r²SCAN gives NaGaSe2 in I-42d a calculated direct band gap of 2.407 eV.

Measurements on In0.75Ga0.25P (P63mc) find a band gap of 1.6 eV (nanostructure, 10 K, photoluminescence assigned to band-to-band emission). PBE+D3(BJ)+SOC gives In₃GaP₄ in P-4m2, #115 a calculated direct band gap of 0.685 eV.

In experiments on unstrained MgSiO3 (enstatite, Pbca), the band gap is 8.8 eV (300 K, normal-incidence specular reflectance). HSE06@PBE gives high-temperature clinoenstatite (MgSiO3) in C2/c (-0.75% biaxial strain in the (001) plane) a calculated direct band gap of 6.513 eV.

GW (G0W0 from PBE) gives Al4Se3S in P3m1 a calculated direct band gap of 3.332 eV.

Experimentally, Mg0.25Zn0.75O (alloy, wurtzite, P63mc) has a band gap of 3.8 eV (film, 300 K, optical absorption). HSE predicts that MgZn₃O₄ in Pmm2, #25 (+0.8% strain applied along the [100] axis) has a calculated direct band gap of 2.845 eV.

r²SCAN predicts that NaCuH₂S₂ in C2, #5 has a calculated direct band gap of 2.853 eV.

HSE06@PBE gives Mg₂PBr in R3m, #160 (-2% (11-20) biaxial strain) a calculated direct band gap of 1.079 eV.

HSE06@PBE predicts that ZnSO4 in Pnma (+1.6% uniaxial strain along [010], other dimensions held) has a calculated direct band gap of 6.186 eV.

revTPSS gives Mg₃Zn₅S₈ in Pm, #6 (-2% (100) biaxial strain) a calculated direct band gap of 2.561 eV.

Experiment gives CdSe (P63mc) at ambient pressure a band gap of 1.7 eV (bulk). LDA gives hexagonal CdSe (at 4 gigapascals) a calculated direct band gap of 0.536 eV.

HSE06@PBE gives LuGa₂AlS₆ in R3, #146 a calculated direct band gap of 2.093 eV.

Measurements on MgZnO2 (alloy, P63mc) find a band gap of 4.5 eV (film). HSE06@PBE predicts that MgZnO₂ in P-4m2, #115 (under biaxial strain of -2.4% in the (110) plane, other dimensions fixed) has a calculated direct band gap of 3.760 eV.

r²SCAN predicts that CsCuMoS₄ in F-43m, #216 has a calculated direct band gap of 1.680 eV.

As measured, InSe (hexagonal layered) has a smallest direct gap of 1.4 eV. HSE predicts that monoclinic InSe has a calculated direct band gap of 1.662 eV.

HSE06@PBE predicts that a sheet of W2SeTe3 has a calculated direct band gap of 1.698 eV.

GGA-PBE gives Ag₅PS₄I₂ in Amm2, #38 (+1% (001) biaxial strain) a calculated direct band gap of 1.347 eV.